Computed values

Formula	Symmetry	System	Functional	Remark	Result	observed
IGZO	No. 10	N_{O}-Li_{Zn} associate, Ga and Zn ordered in rows, charge +1, spin 1/2, on the O site with 2 Ga and 2 Zn at a mean 2.03 Å, about C1 symmetry, nucleus: Ga with 3 O at 1.82 to 1.84 Å and 1 N at 1.90 Å, 1.9 Å from the atom with the most spin	HSE06	this charge is never the stable one; the isotropic part lacks core polarization	⁶⁹Ga isotropic hyperfine coupling -57.0 MHz; dipolar hyperfine coupling T(⁶⁹Ga) (A∥ = A_iso + 2T) 2.77 MHz	-
c-silicon	-	C_{i}-Ge_{Si} associate, charge +1, spin 1/2, about Cs symmetry, nucleus: Si with 1 C at 1.77 Å and 2 Si at 2.29 Å, 1.77 Å from the atom with the most spin	r²SCAN on HSE06 geometries	sensitive to the k-mesh	Voronoi spin population of the atom 0.006 electrons	-
bare MgO(100)	-	surface O atom (bonded to 5 Mg; level with the surface's top heavy atom; one of 16 alike)	r²SCAN on r²SCAN+rVV10 geometries	-	Q_Bader of O (ground state) -1.67 e; Bader charge of O with the core hole (hole charge included) -0.93 e	-
hcp Ru(11-21) with a flat, clean surface	-	primitive surface unit cell	LAK + Boltzmann transport	the same calculation in r2SCAN missed its lab check	diffuse scattering fraction 1 - p (0 for specular scattering) 0.659; direction-averaged (ρ − ρ_bulk)·d per surface of a thick film 5.68 μΩ cm nm; dρ/d(1/t) per surface in the thick-film limit, J ∥ [1-100] 7.31 μΩ cm nm; dρ/d(1/t) per surface in the thick-film limit, J ∥ [11-2-6] 4.05 μΩ cm nm; diffuse fraction (1 − p) for the unrelaxed atomic positions, 0 for mirror-like reflection 0.641; slope of film resistivity versus inverse thickness per surface, thick-film limit, if surface scattering were fully diffuse 8.62 μΩ cm nm	-
gas-phase dissociative electron attachment e⁻ + Sc(OMe)3 → Sc(OMe)2⁻ + OCH3	-	-	PBE0-D3(BJ)//ωB97X-D3(BJ)	not checked against measurements	minimum energy thermochemically required for the reaction at 0 K 4.08 eV	-
surface step SiFI(ads) → SiF(ads) + I(ads) on CsCl-structured RuSi(110) with mixed Ru/Si termination	-	-	rev-vdW-DF2	not checked against measurements	ΔE_r (each adsorbed species calculated separately) -0.37 eV	-
CH on Al/Co-terminated CoAl(110)	-	-	RPBE//rev-vdW-DF2	the same calculation in rev-vdW-DF2 missed its lab check	formation energy (reference species: CH4(g), H2(g)) 1.24 eV	-
bixbyite In2O3	Ia-3	interstitial Au	r²SCAN with HSE06 band edges	a lower state may be missing; such peaks were too low in GaN	PL peak position for radiative electron capture by the +2 charge state 0.74 eV	-
O dangling bond (backed by one Si) near the interface of SiO2 on Si(001)	-	z = 4.0 Å into amorphous SiO2, with z = 0 at interface 1	HISS	one site in one model; shallow levels aren't counted; a metastable neutral radical may be missing	stable defect charge state q from VBM to CBM of Si -1 e	-
monoclinic gallium(III) oxide	-	point defect C_{O}, O site in a shell of 4 Ga, mean radius 2.01 Å, charge states -1 and -2 with net moments of 1 μB and 0 μB respectively, the -1 state being metastable	HSE06	-	double acceptor level (-2/-1) above E_v 3.27 eV; double acceptor level (-2/-1) below E_c 0.94 eV	-
pentatitanium trisilicide	No. 193	-	r2SCAN	-	incompressibility 148 GPa	bulk modulus 140 GPa (single crystal, Hill average of elastic constants measured by resonance)
amorphous 1:1:2 indium-gallium-zinc oxide	-	Ga atom (neighbours O at 1.80, 1.84 and 1.86 Å; H at 1.60 Å; nearest metal In at 2.83 Å; 1.6 Å from the defect) at an O vacancy holding one H (charge +1; as H on metal; the missing O was bonded to 2 Ga and 1 Zn; nearest metals Ga at 1.7 Å, Ga at 1.9 Å, Zn at 2.0 Å, In at 3.2 Å and Zn at 3.4 Å)	r2SCAN	not checked against measurements; a learned potential made the glass; without the cell's charged background, about 0.2 eV higher per unit of positive charge; with the core hole its sign may differ	initial-state chemical shift of the Ga 1s binding energy from its mean in the defect-free film 0.39 eV; Ga 1s binding energy shift in the initial-state approximation, relative to the same atom without the defect 0.67 eV	-